Simulation summary

Al2Cr4S7 (space group No. 1) / r²SCAN / atomic volume 19 A^3/atom
Cr2CClF (space group No. 156) / r²SCAN+rVV10 / ΔEf -1.2 eV/atom
orthorhombic CaNbO3 / r²SCAN / ΔEf -3.1 eV/atom
CrSeCl (space group P213) / GGA-PBE / maximum local moment m_max 2.97 μ_B / magnetization 0.60 T / magnitude of the spin polarisation of the Fermi-level density of states 100 % / energy gain of the FM state over the most stable alternative spin configuration 9 meV per magnetic atom
SnBr2 (space group Pnnm) / r²SCAN+rVV10 / ΔEf -0.8 eV/atom [measured: SnBr2 (Pnma): formation enthalpy = -63.6 kcal/mol (single crystal, 298 K)]
CuPSe (space group No. 15) / r²SCANh / computed minimum vertical gap between the valence and conduction bands 1.21 eV / crystal density 4.88 g/cm^3
Ba2LuO3Br (space group No. 129) / HSE / computed minimum vertical gap between the valence and conduction bands 4.88 eV
Au3TeBr (space group No. 160) / HSE / computed minimum vertical gap between the valence and conduction bands 2.77 eV
LaY2MnO (space group P4/mmm) / r²SCAN / maximum local moment m_max 4.37 μ_B / magnetization 0.00 T / magnitude of the spin polarisation of the Fermi-level density of states 0.0 % / energy gain of the FM state over the most stable alternative spin configuration -6 meV per magnetic atom
NaMn6Ge6 (space group P6/mmm) / GGA-PBE / atomic volume 15 A^3/atom
KMnCl4 (space group No. 41) / r²SCAN+U / crystal density 2.10 g/cm^3 / energy above the convex hull of competing phases 73 meV per atom
Lu2HgF8 (space group No. 12) / HSE / computed minimum vertical gap between the valence and conduction bands 5.36 eV / computed band gap including spin-orbit coupling 5.08 eV / crystal density 8.40 g/cm^3 / energy above the convex hull of competing phases 56 meV per atom
chromium(III) arsenate (CrAsO4) (space group No. 113) / PBE+U / computed minimum vertical gap between the valence and conduction bands 1.29 eV
NiNb3N2 (space group No. 187) / r²SCAN / magnetization M 0.0 μB per atom
Lu2MgSe4 (space group No. 91) / r²SCAN+rVV10 / crystal density 6.63 g/cm^3 / cohesion energy 5.01 eV/atom
LaSiBr (space group No. 164) / optB86b-vdW / magnetization M 0.0 μB per atom
Sr4FeO5 (space group No. 63) / r²SCAN+rVV10 / maximum local moment m_max 3.23 μ_B / magnetization 0.00 T / energy gain of the FM state over the most stable alternative spin configuration -127.4 meV per magnetic atom
dinickel boride (Ni2B) (space group No. 70) / r²SCAN / ΔEf -0.3 eV/atom [measured: Ni2B (tetragonal, I4/mcm): formation enthalpy = -63.8 kJ/mol (298 K)]
Bi4Ge5Te11 (space group No. 166) / r²SCAN+D4 / atomic volume 31 A^3/atom
Zr6NiTe2 (space group No. 189) / r²SCAN / compression modulus 121 GPa
V2MoRuP4 (space group Fmm2) / r²SCAN / ΔEf -0.7 eV/atom
alpha-pentalithium gallate / HSE / atomic volume 9 A^3/atom [measured: volume = 9.60 Å³/atom (diffraction)]
Na2Mn2O(AsO4)2 (space group No. 8) / r²SCAN+U / crystal density 3.33 g/cm^3 / energy above the convex hull of competing phases 98 meV per atom
NaF·3H2O (space group No. 44) / r²SCAN+rVV10 / computed minimum vertical gap between the valence and conduction bands 6.23 eV
FePtF6 (space group No. 2) / r²SCAN / ΔEf -1.9 eV/atom
NaBaCo2O4 (space group I-4) / r²SCAN+U / magnetization M 0.1 μB per atom
Pb2MnSiO6 (space group No. 15) / r²SCAN+U / crystal density 7.33 g/cm^3 / energy above the convex hull of competing phases 22 meV per atom
Tm2NiGe6 (space group No. 38) / r²SCAN / ΔEf -0.5 eV/atom
PdPtGe (space group No. 129) / r²SCAN / crystal density 13.03 g/cm^3 / energy above the convex hull of competing phases 36 meV per atom / cohesion energy 5.02 eV/atom / electronic DOS g(EF) 0.16 per eV per atom
double perovskite Ba2NiOsO6 / r²SCAN / crystal density 7.93 g/cm^3 / energy above the convex hull of competing phases -18 meV per atom / cohesion energy 5.45 eV/atom / electronic DOS g(EF) 0.62 per eV per atom
lithium gallium oxide (LiGaO2) (space group No. 123) / GGA-PBE / compression modulus 163 GPa
K4Sb2Br3Cl9 (space group No. 1) / HSEsol / atomic volume 30 A^3/atom